Calculated properties

Formula	Symmetry	Case	Theory	Remark	Result	expt.
monoclinic CoPdNi4 intermetallic	P2/m, No. 10	-	PBEsol+DMFT	-	largest lasting moment of a d shell in the paramagnet 1.653 μB; largest instantaneous moment of a d shell 1.889 μB	-
cubic MnAl intermetallic	Pm-3m, No. 221	-1.6% (110) biaxial strain	PBEsol	-	lowest optical phonon at the zone centre (negative if imaginary) 340.2 cm⁻¹	-
Ta2Nb2CN	P3m1	-	WC	-	formation energy -0.79 eV per atom	-
tetragonal Y5In intermetallic	P4/mmm, No. 123	-	PBEsol	-	volume 29.3 Å³ per atom	-
tetragonal ordered SrCdSi0.5Ge0.5	P4mm, No. 99	-	PBEsol	-	elastic constant C33 81.71 GPa; elastic constant C44 29.92 GPa; Drude plasma energy (along c) 0.958 eV; Poisson's ratio (Hill average) 0.239; longitudinal speed of sound in a polycrystal 4.001 km/s; transverse speed of sound in a polycrystal 2.344 km/s	-
tetragonal beryllium selenide (BeSe)	P42/mnm, No. 136	-	r2SCAN	without LO-TO splitting	highest zone-center phonon 566 cm⁻¹	BeSe (F-43m): highest zone-centre phonon 501 cm⁻¹ (film, Raman scattering)
Cs2LiYI6	Fm-3m	-	PBEsol	-	formation energy -1.66 eV per atom	-
tetragonal NbTi2Mo5 intermetallic	I4/mmm, No. 139	lattice parameters set to NbW2Mo5 values	r2SCAN	-	phonon-limited resistivity at 300 K 11.9 μΩ cm	-
orthorhombic LaLu3Se4F4	Imm2, No. 44	-	rev-vdW-DF2	doubtful	electron effective mass 2.11 electron masses	-
trigonal ordered Ba0.5Sr0.5Al2O4	P-31m, No. 162	-	DSH	-	calculated band gap 8.21 eV	-
orthorhombic Sn3Si6C	Imm2, No. 44	-	PET-OMat-S (machine-learned potential)	-	elastic Debye temperature 375.6 K	-
trigonal CdSnSeO6	P312, No. 149	-	DD-RSH-CAM	-	calculated smallest direct gap 4.750 eV	-
2H-SnS2	P-3m1	-	HSE06+D3(BJ)	-	calculated band gap 2.34 eV	band gap 2.1 eV (n-type)
triclinic Ag2GaBSe3S	P1, No. 1	-	HSE06	-	highest zone-centre vibration of the computed cell 627.8 cm⁻¹; energy of mixing from Ag2GaBS4 and Ag2GaBSe4 in the I-4 structure 2.082 meV/atom	-
tetragonal palladium sulfide (Pd4S)	P-421c, No. 114	uniaxially strained by -1% along [110]	r2SCAN	-	lowest optical phonon at the zone centre (negative if imaginary) 52.04 cm⁻¹	-
alpha-SnS	Pnma, No. 62	-3% (001) biaxial strain	PBEsol	-	energy relative to the unstrained cell 7.821 meV/atom; mean in-plane stress, positive in tension -1.778 GPa	-